DFT results

Task: estimate the MACE-MPA-0 (machine-learned potential) result for a freestanding sheet of SnGe₅S₆.
Answer: ΔEf -0.27 eV/atom

Q: What does GGA-PBEsol give for LaY5Ir2O14 (space group C2/m)?
A: The ΔEf is -2.75 eV/atom.

Q: What does r²SCAN give for orthorhombic Sc₄CSe₃ (space group Cmmm)?
A: The ΔEf is -1.64 eV/atom.

Task: estimate the r²SCAN result for cubic manganese iridium silicide (Mn₂IrSi) (space group F4̄3m) (remark: doubtful).
Answer: ΔEf -0.35 eV/atom

Task: estimate the TM result for tetragonal barium gold silicide (BaAu₃Si) (space group I4mm) (remark: doubtful: it includes the strain energy of another functional's geometry).
Answer: ΔEf -0.46 eV/atom

Task: estimate the r²SCAN result for LaCoO3 (space group R-3c).
Answer: ΔEf -2.60 eV/atom
As measured, it has a formation enthalpy of -1232 kJ/mol (powder, 298.15 K, acid solution calorimetry).

Task: estimate the PET-OMat-S (machine-learned potential) result for TaWMo4 (space group Cmmm).
Answer: ΔEf -0.09 eV/atom

Q: What does MACE-MPA-0 (machine-learned potential) give for tetragonal MgCdHgZnS₄ (space group I4̄)?
A: The ΔEf is -0.75 eV/atom.